Calculated properties

Sn4S7Se in R3m | SevenNet-l3i5 (machine-learned potential) | formation energy from the elements -0.37 eV atom⁻¹
zirconium nitride in Fm-3m, on the lattice of TiN | PBEsol | incompressibility 669 GPa [expt.: unstrained ZrN (cubic rocksalt, Fm-3m): bulk modulus = 249 GPa]
ilmenite-type lithium niobate in R-3 | HSE06@PBE | calculated band gap E_g 5.88 eV [expt.: LiNbO3 (R3c): optical gap = 3.8 eV (single crystal, onset of fundamental absorption, approximate)]
MoWS4 in P-6m2 | rev-vdW-DF2 | unit-cell edge length a 3.169 Å | unit-cell edge length c 12.37 Å | volumetric mass density 6.298 g/cm3 | average nearest-neighbor distance ⟨d_NN⟩ 2.413 Å
GeMoS4 in Imma | PBEsol | N(E) within ~0.4 eV of E_F 0.446 states/eV per atom
Ga5BAs6 in P3m1, -3% biaxial strain in the (10-10) plane | GFN1-xTB (tight binding) | strain energy 15.06 meV atom⁻¹ | mean biaxial stress (tension positive) -3.602 GPa
W2MoVS8 in Pmm2, +1% uniaxial strain along [001] | vdW-DF-C09 | N(E) within ~0.4 eV of E_F 0.238 states/eV per atom
RuFeS4 in P2/m | SevenNet-l3i5 (machine-learned potential) | incompressibility 149 GPa
In3Ga2AlN6 in Cm, at 4 GPa | PBE | unit-cell edge length a 12.33 Å | b-axis length 3.339 Å | unit-cell edge length c 8.015 Å | volumetric mass density 6.202 g/cm3 | average nearest-neighbor distance ⟨d_NN⟩ 1.999 Å | minimum first-shell coordination distance d_min of Al 1.895 Å
Cu6SnMoS8 in Pm, -1% biaxial strain in the (001) plane | PET-MAD-S 1.6 (machine-learned potential) | cell volume per atom 18.6 A^3/atom
Zr3Nb2Cr3N8 in Pm | MACE-MPA-0 (machine-learned potential) | formation energy from the elements -1.01 eV atom⁻¹
Cs2PdC2 in P-3m1, at 2 GPa | PBE+rVV10L (remark: without LO-TO splitting) | ω_max(Γ) 1845 cm⁻¹ [expt.: Cs2PdC2 (P-3m1) at ambient pressure: highest zone-centre phonon = 1841 cm⁻¹ (powder, Raman)]